DFT (PBEsol) predicts that scheelite-type lutetium orthoarsenate has a volume of 11.1 Å³/atom. When LuAsO4 (I41/amd) is measured, the volume is 12.53 Å³/atom (diffraction).

PET-OMAD-S (machine-learned potential) predicts that trigonal sodium cadmium telluride (Na$_{2}$CdTe$_{2}$) (P3m1, trigonal) has a formation energy of -0.67 eV/atom.

DFT (r2SCAN) predicts that V (Fd-3m) (remark: doubtful) has a phonon-limited resistivity at 300 K of 108.3 μΩ cm. In experiments on V (Im-3m), the resistivity is 20.4 μΩ cm (300 K).

DFT (r2SCAN) gives tetragonal Ge$_{3}$Sn$_{2}$SeTe$_{4}$ (I4mm, tetragonal) (remark: without LO-TO splitting) a highest zone-center phonon frequency of 182 cm-1.

HSE06+D3 gives orthorhombic monobromosilane (Cmc2$_{1}$, orthorhombic) (under 4 GPa pressure) (remark: without LO-TO splitting) a highest zone-center phonon frequency of 2361 cm-1.

r2SCAN+SOC gives orthorhombic AlB$_{3}$P$_{2}$Sb$_{2}$ (Cmm2, orthorhombic) (under 12 GPa pressure) a volume of 15.5 Å³/atom.

BEEF-vdW predicts that cubic Pt$_{2}$CuIn intermetallic (Fm$\bar{3}$m, cubic) has a formation energy of -0.30 eV/atom.

hybrid DFT (HSE06) predicts that SrGa3Al4 (P4/mmm) has a density of states within about 0.2 eV of the Fermi level of 0.211 states/eV per atom, a shear modulus (Hill average) of 36.34 GPa, a Young's modulus (Hill average) of 91.09 GPa, an elastic constant C11 of 94.67 GPa, an elastic constant C12 of 35.42 GPa and an elastic constant C13 of 44.57 GPa.

hybrid DFT (HSE06) gives Cu2InGaTe4 (I-42m) a theoretical smallest direct gap of 0.818 eV. Experimentally, Cu2InGaTe4 (alloy, I-42d) has a band gap of 1.27 eV (film, optical absorption).

BEEF-vdW gives hexagonal sodium lithium sulfide (NaLiS$_{2}$) (P$\bar{6}$m2, hexagonal) a volume of 20.7 Å³/atom.

hybrid DFT (HSE06) predicts that Cu2ZnSnS4 (I-4) (+2.4% biaxial strain in the (001) plane) has a theoretical band gap of 1.20 eV.

TM predicts that orthorhombic Ta$_{7}$W intermetallic (Cmmm, orthorhombic) has a volume of 17.6 Å³/atom.